Ti₂Al₃ (space group Fdd2) was studied in SOGGA, where its density of states within about 0.2 eV of the Fermi energy equals 0.591 states/eV per atom.
Within HSE12, Ba₂PtAl₂ (space group R3̄m) is found to have a density of states within about 0.2 eV of the Fermi energy of 0.887 states/eV per atom, a C11 of 76.58 GPa, a C12 of 28.73 GPa, a C13 of 6.34 GPa, a C33 of 31.45 GPa and a C44 of -8.97 GPa.
As measured, Mn3Ga (I4/mmm) has an ordered moment of 2 μB (powder, for Mn, neutron diffraction). Within r2SCAN+rVV10, D03 Mn3Ga (space group Fm-3m) (remark: not the ground state) is found to have a density of states within about 0.2 eV of the Fermi energy of 0.843 states/eV per atom, a mean Fermi speed of 3.436 10⁵ m/s, a spin polarization P close to the Fermi level of -45.27 % and a highest spin magnetic moment among all atomic sites of 3.544 Bohr magnetons.
Au5Pb (space group R32) was studied in LDA (VWN), where its density of states within about 0.2 eV of the Fermi energy equals 0.285 states/eV per atom.
Ir7Rh2 (space group P-31m) was studied in r2SCAN+SOC, where its density of states within about 0.2 eV of the Fermi energy equals 0.968 states/eV per atom.
Within MS-PBEl, infinite-layer CaCuO₂ (uniaxial strain ∥ [100]: -2%) is found to have a density of states within about 0.2 eV of the Fermi energy of 0.171 states/eV per atom, a mean Fermi speed of 6.930 10⁵ m/s, an E(ε) − E(0) of 3.632 meV per atom and a tension-positive uniaxial stress of -4.611 GPa.
Within HSE, TaRuAl (space group Cmcm) is found to have a density of states within about 0.2 eV of the Fermi energy of 0.255 states/eV per atom.
CrGa₂S₄ (space group P3̄m1) (biaxially strained by -1.5% in the (0001) plane) was studied in rVV10, where its density of states within about 0.2 eV of the Fermi energy equals 0.492 states/eV per atom, its spin polarization P close to the Fermi level equals -12.04 %, its highest spin magnetic moment among all atomic sites equals 2.280 Bohr magnetons, its E(ε) − E(0) equals 2.844 meV per atom and its avg. in-plane stress (+ = tension) equals -0.278 GPa.
NiAuSn₂ (space group P3̄m1) was studied in HSE12, where its density of states within about 0.2 eV of the Fermi energy equals 0.326 states/eV per atom and its mean Fermi speed equals 10.21 10⁵ m/s.
Within GGA-PBEsol, CuAg (space group Fd3̄m) (lattice parameters set to PdAg values) (remark: doubtful) is found to have a density of states within about 0.2 eV of the Fermi energy of 0.328 states/eV per atom.
Within GGA-PBEsol, VIrO₄ (space group Cmmm) is found to have a density of states within about 0.2 eV of the Fermi energy of 0.576 states/eV per atom, a spin polarization P close to the Fermi level of 45.63 %, a Hill shear modulus of 92.19 GPa, a Young's modulus (Voigt–Reuss–Hill average) of 248.8 GPa, a highest spin magnetic moment among all atomic sites of 0.575 Bohr magnetons and a Poisson's ratio ν_H in the Hill approximation of 0.349.
Within r²SCAN, TiMoNi (space group Fmmm) is found to have a density of states within about 0.2 eV of the Fermi energy of 0.971 states/eV per atom, an unscreened plasma energy averaged over polarisation directions of 3.642 eV and a mean ρ_0 × λ over crystal directions of 10.90 10⁻¹⁶ Ω m².
SrMg₂ZnGa (space group I4mm) was studied in HSE, where its density of states within about 0.2 eV of the Fermi energy equals 0.525 states/eV per atom.
Ta₂Ru₃Al (space group Cmmm) was studied in optB88-vdW, where its density of states within about 0.2 eV of the Fermi energy equals 0.678 states/eV per atom.
Within r²SCAN, Sr2MnO3 (space group Immm) is found to have a density of states within about 0.2 eV of the Fermi energy of 0.105 states/eV per atom, a spin polarization P close to the Fermi level of 5.20 % and a highest spin magnetic moment among all atomic sites of 3.217 Bohr magnetons.
AuCuIn₄ (space group P4/mmm) (biaxially strained by +1% in the (110) plane) was studied in r2SCAN+SOC, where its density of states within about 0.2 eV of the Fermi energy equals 0.329 states/eV per atom, its E(ε) − E(0) equals 1.222 meV per atom and its avg. in-plane stress (+ = tension) equals 0.989 GPa.